{"formula": "anatase TiO2", "sg": "I4_1/amd", "case": "optimized from the anatase prototype", "xc": "DFT (r2SCAN)", "mean atomic volume [Å³/atom]": 11.5, "experimental value": "volume 11.17 Å³/atom (diffraction)"}
{"formula": "ReWNb2S8", "sg": "P3m1", "xc": "PBE+D3(BJ)", "mean atomic volume [Å³/atom]": 17.9}
{"formula": "YScGaN3", "sg": "P3m1", "case": "+0.75% biaxial strain in the (0001) plane", "xc": "PET-OMat-S+D3(BJ) (machine-learned potential)", "mean atomic volume [Å³/atom]": 11.8}
{"formula": "Ag2ZnO2", "sg": "P21/c", "xc": "DFT (PBE)", "mean atomic volume [Å³/atom]": 15.0}
{"formula": "CuS", "sg": "Fm-3m", "xc": "DFT (PBEsol)", "mean atomic volume [Å³/atom]": 13.9, "experimental value": "CuS (P63/mmc): volume 17.01 Å³/atom (diffraction)"}
{"formula": "wurtzite InAs", "sg": "P63mc", "xc": "DFT (LDA)", "mean atomic volume [Å³/atom]": 27.3, "experimental value": "InAs (F-43m): volume 27.79 Å³/atom (diffraction)"}
{"formula": "CdCl2", "sg": "Pnnm", "xc": "DFT (PBEsol)", "mean atomic volume [Å³/atom]": 24.3, "experimental value": "CdCl2 (R-3m): volume 24.94 Å³/atom (diffraction)"}
{"formula": "Sn4GaFe3Tb2", "sg": "Cmc2_1", "xc": "DFT (PBE)", "mean atomic volume [Å³/atom]": 20.2}
{"formula": "TaGe2Sb", "sg": "R3m", "case": "+1% biaxial strain in the (0001) plane", "xc": "DFT (PBE)", "mean atomic volume [Å³/atom]": 21.8}
{"formula": "SnCoCuAg", "sg": "Pmm2", "xc": "DFT (PBEsol)", "mean atomic volume [Å³/atom]": 14.6}
{"formula": "wurtzite AlN", "sg": "P6_3mc", "case": "10 GPa", "xc": "PBEsol+D3(BJ)", "mean atomic volume [Å³/atom]": 9.8, "experimental value": "AlN (P63mc) at ambient pressure: volume 10.43 Å³/atom (diffraction)"}
{"formula": "PtIr2TiSi4", "sg": "Pm", "xc": "DFT (r2SCAN)", "mean atomic volume [Å³/atom]": 15.2}
{"formula": "Si4C3Ge", "sg": "P3m1", "xc": "rev-vdW-DF2", "mean atomic volume [Å³/atom]": 13.4}
{"formula": "InLi2Sb", "sg": "P4/mmm", "case": "ε_biax = +0.8% in the (001) plane", "xc": "PBE+D3(BJ)", "remark": "doubtful: the k-mesh, or the interpolation on it, may be too coarse", "mean atomic volume [Å³/atom]": 19.9}
{"formula": "Cu3LaBa2O7", "sg": "Pmmm", "case": "ε_biax = -1.5% in the (001) plane", "xc": "PET-OMAD-S (machine-learned potential)", "mean atomic volume [Å³/atom]": 13.4}
{"formula": "In4As3Sb", "sg": "Amm2", "case": "ε_biax = -4.5% in the (001) plane", "xc": "PBEsol+D3", "mean atomic volume [Å³/atom]": 28.5}